Task: estimate the PET-MAD-S 1.6 (machine-learned potential) result for Al3GaTi2 (R-3m).
Answer: mean atomic volume 15.5 Å3/atom

Q: What does PET-OMat-S (machine-learned potential) give for KN3 (potassium azide) (R-3m)?
A: The mean atomic volume is 21.3 Å3/atom.
When KN3 (I4/mcm) is measured, the volume is 16.62 Å³/atom (diffraction).

Q: What does DFT (LDA) give for PbTe2 (I4/mcm)?
A: The mean atomic volume is 31.4 Å3/atom.

Task: estimate the GFN1-xTB (tight binding) result for Al8As3P4Sb (P3m1).
Answer: mean atomic volume 21.9 Å3/atom

Q: What does SevenNet-l3i5 (machine-learned potential) give for CuGa2PtTi2 (P-6m2)?
A: The mean atomic volume is 15.2 Å3/atom.

Task: estimate the DFT (LDA) result for BaInOSr2 (P4/mmm).
Answer: mean atomic volume 27.6 Å3/atom

Q: What does DFT-r2SCAN give for FeRuSiZr (Imm2)?
A: The mean atomic volume is 13.9 Å3/atom.

Task: estimate the DFT-PBEsol result for CSSc2 (I-42d).
Answer: mean atomic volume 16.8 Å3/atom

Task: estimate the PET-OMat-S (machine-learned potential) result for GePb2Si5 (P3m1).
Answer: mean atomic volume 25.6 Å3/atom

Q: What does rigid-ion Morse (force field) give for Mg3ZnO4 (C2/m) (+1.6% biaxial strain in the (010) plane)?
A: The mean atomic volume is 9.6 Å3/atom.

Q: What does DFT-r2SCAN give for As2B2GaN (P3m1) (at 1.5 GPa)?
A: The mean atomic volume is 13.0 Å3/atom.

Q: What does DFT-r2SCAN give for fluorite-type cobalt disilicide (Fm-3m)?
A: The mean atomic volume is 12.5 Å3/atom.
Experiment gives CoSi2 (Fm-3m) a volume of 12.87 Å³/atom (diffraction).

Q: What does DFT-r2SCAN give for Ca2FN2 (C2/c) (-1% biaxial strain in the (001) plane)?
A: The mean atomic volume is 14.6 Å3/atom.

Task: estimate the MACE-MPA-0 (machine-learned potential) result for AlCaGe2In (P3m1).
Answer: mean atomic volume 23.8 Å3/atom

Q: What does EAM (force field) give for γ′-trinickel aluminide (+0.8% biaxial strain in the (001) plane)?
A: The mean atomic volume is 11.1 Å3/atom.

Q: What does DFT-PBEsol give for As2Ca2HgZn (Cm)?
A: The mean atomic volume is 23.5 Å3/atom.

Q: What does DFT (LDA) give for Br5ClCs2Pb (I4mm)?
A: The mean atomic volume is 32.0 Å3/atom.

Q: What does MACE-MPA-0 (machine-learned potential) give for Al2PtRh (Cmmm)?
A: The mean atomic volume is 14.1 Å3/atom.

Task: estimate the rVV10 result for ZrTaSi2Te2 (Imma).
Answer: mean atomic volume 22.5 Å3/atom

Q: What does MS2 give for CoSiV (F-43m) (+2.4% biaxial strain in the (001) plane)?
A: The mean atomic volume is 13.4 Å3/atom.
Experiment gives unstrained CoSiV (Pnma) a volume of 12.23 Å³/atom (293 K, diffraction).

Task: estimate the PET-OMAD-S (machine-learned potential) result for BeCaHSb (P3m1).
Answer: mean atomic volume 16.7 Å3/atom

Task: estimate the DFT-HSE06 result for NbO3Pb (Pm-3m).
Answer: mean atomic volume 13.2 Å3/atom

Task: estimate the GFN1-xTB (tight binding) result for InAl4P3As2 (R3m) (at 4.5 GPa).
Answer: mean atomic volume 21.2 Å3/atom

Q: What does DFT-r2SCAN give for MgSb2Sr2 (Cmc21)?
A: The mean atomic volume is 34.3 Å3/atom.

Q: What does PET-OMat-S (machine-learned potential) give for Cu3Ni3Sn2 (Fmmm) (-3% biaxial strain in the (100) plane)?
A: The mean atomic volume is 13.3 Å3/atom.

Task: estimate the DFT-r2SCAN result for Sc2SnTe4 (Cmmm).
Answer: mean atomic volume 30.0 Å3/atom

Task: estimate the DFT-r2SCAN result for CoRuScZr (P4mm).
Answer: mean atomic volume 16.2 Å3/atom

Q: What does DFT-PBEsol give for Sc2Se2Te (Immm)?
A: The mean atomic volume is 25.8 Å3/atom.

Task: estimate the DFT-PBEsol result for Ag2AsBa2P (P-6m2).
Answer: mean atomic volume 25.9 Å3/atom

Q: What does r2SCAN+D3(BJ) give for PtSSe (P3m1)?
A: The mean atomic volume is 19.7 Å3/atom.

Q: What does DFT-PBEsol give for Ag5MgSr (I-4m2) (-0.75% uniaxial strain along [001])?
A: The mean atomic volume is 19.9 Å3/atom.

Q: What does MACE-MPA-0 (machine-learned potential) give for BiCdIO2 (I4mm)?
A: The mean atomic volume is 21.5 Å3/atom.